HSE06 predicts that a neutral missing zinc atom (v_Zn) (site 2 of 3) in Ba2Au3Zn4Al [No. 115] (40-atom simulation cell, with respect to the elemental phases) (remark: doubtful: it includes the strain energy of another functional's geometry) has an E_f of 0.63 eV.
PET-OMAD-S (machine-learned potential) gives a substitutional gallium impurity at the copper site (Ga_Cu) in cubic Cu3N (site fraction 1/24) a ΔE_sub of 0.00 eV.
r2SCAN predicts that a neutral missing indium atom (v_In) (site 1 of 4) in In4Ga2P5As [No. 6] (periodic cell with 24 atoms) has an average outward displacement of the defect's nearest neighbors of -0.247 Å and a maximum change in position of a host atom of 0.358 Å.
r2SCAN predicts that Cr4Fe5 [I4/mmm] has a unit-cell edge length a of 8.478 Å and a cell parameter along the c axis of 2.869 Å.
HSE06 gives a substitutional gallium impurity at the platinum site (Ga_Pt) in Pt2Al3 [No. 164] (site fraction 1/18) (remark: doubtful) a ΔE_sub of 2.75 eV.
HSE06 gives a substitutional zirconium impurity at the niobium site (Zr_Nb) in ordered NbGa1.5Al1.5 [No. 115] (site fraction 1/8) a computed HOMO-LUMO gap of 0.000 eV.
PBEsol+U predicts that a substitutional hydrogen impurity at the oxygen site (H_O) in tetragonal LaVO4 [No. 141] (12.5% H doping) has a computed maximum gap around the Fermi energy of 1.703 eV and a computed HOMO-LUMO gap of 1.703 eV. When LaVO4 (P21/c) is measured, the optical gap is 3.4 eV (roughly, from a Tauc plot that assumes an indirect gap, at room temperature, by diffuse reflectance, on a polycrystal).
MACE-MPA-0 (machine-learned potential) predicts that Sr3CaRh2Ag2N2 [No. 69] has a modulus of rigidity (Hill average) of 27.76 GPa, a Hill Young's modulus EH of 70.53 GPa, a max. Γ phonon freq. (computed cell) of 579.6 cm⁻¹, a formation energy referenced to the P4/mmm phases of Ca2RhAgN and Sr2RhAgN of 11.56 meV per atom, a VRH Poisson's ratio of 0.271 and a longitudinal sound speed in the polycrystalline material of 3.950 km/s.
HSE06 predicts that ZnPb3Se4 [Pm-3m] has a computed VBM–CBM gap of 0.00 eV.
HSE06 gives the (10-10) surface plane of Mg6ZnIn2 [No. 189] (14.0 Å thick film) a computed VBM–CBM gap of 0.00 eV.
PET-OMat-S (machine-learned potential) gives the (001) surface of Ca3Co4Ga2 [C2/m] (7.7 Å film) a surface formation energy of 0.98 J m-2.
HSE06+D3(BJ) gives an atomically thin sheet of MoVS3Se [No. 8] (1-layer) a computed VBM–CBM gap of 0.00 eV.
MACE-MPA-0+D3(BJ) (machine-learned potential) predicts that RbKZn2P2 [No. 164] has a softest optical mode frequency at q = 0 (negative if unstable) of 53.34 cm⁻¹.
r2SCAN+D3(BJ)-ATM gives a neutral scandium interstitial (Sc_i) in Y6ScAlN8 [No. 10] (32-atom simulation cell, with respect to the elemental phases) an E_f of 0.59 eV.
r2SCAN+D3(BJ) predicts that a neutral missing sulfur atom (v_S) (next to 1 Sn and 2 Zr) in Zr2Sn3S3Se7 [No. 8] (30-atom simulation cell, with respect to the elemental phases) has an E_f of 2.55 eV.
vdW-DF2 predicts that IrAsTe [P213] has a formation energy per atom of -0.18 eV per atom.
PBEsol gives the (001) surface of scheelite-type CaMoO4 [I41/a] (11.3 Å film) an ionization potential of 7.40 eV.
HSEsol predicts that the (010) surface of MgCd3SSe3 [Cm] (4.2 Å film) has an E_vac − E_CBM of 3.41 eV.
LDA predicts that a substitutional rhodium impurity at the copper site (Rh_Cu) in CuBS2 [No. 122] (site fraction 1/8) has a computed maximum gap around the Fermi energy of 0.793 eV and a computed HOMO-LUMO gap of 0.099 eV. Experimentally, CuBS2 (I-42d) has an optical gap of 3.61 eV (at an unstated temperature, by diffuse reflectance, on a powder).
GLLB-SC predicts that LiCaAs [Pnma] has a computed VBM–CBM gap of 2.51 eV.
PBEsol gives CaLa2P [No. 166] a formation energy per atom of -0.71 eV per atom.
PBEsol predicts that Li3Nb2VCo3Al3 [No. 9] has a Debye temperature from elastic constants of 556.4 K.
PBEsol predicts that LiZrRhSn [No. 216] has an electron effective mass of 2.80 m_e.
r2SCAN+D3(BJ)-ATM gives In3Ga4P2As5 [Cm] a hole conductivity effective mass (directional harmonic mean) of 0.130 m_e.
r2SCAN gives the (11-20) surface plane of BaNiGe2 [No. 166] (8.1 Å thick film) a density of states N(E) averaged over approximately EF ± 0.2 eV of 0.626 states/eV per atom.
r2SCAN gives the (100) surface of Rb2NiBr5 [I4mm] (11.1 Å film) a maximum atom-resolved spin moment of 0.966 μ_B.
HSE06 gives ZrTa2C [No. 65] (remark: doubtful: it includes the strain energy of another functional's geometry) a formation energy per atom of -0.53 eV per atom.
SevenNet-l3i5 (machine-learned potential) predicts that the (100) surface plane of Rb2KOCl [No. 63] (8.2 Å thick film) has a surface formation energy of 0.24 J m-2.
OFR2 predicts that CsNa2CuS2 [No. 139] has a computed VBM–CBM gap of 2.20 eV.
PBEsol gives the (10-11) surface plane of W6Ag [No. 148] (7.8 Å thick film) a vacuum work function of 4.38 eV.
rigid-ion Morse (force field) gives the (010) surface plane of ordered Sr0.2Ca0.8O [No. 12] (6.8 Å thick film) a surface formation energy of 1.35 J m-2.
r2SCAN predicts that the (10-10) surface plane of NaTl2CrCl6 [No. 164] (11.9 Å thick film) has an ionization potential of 6.60 eV.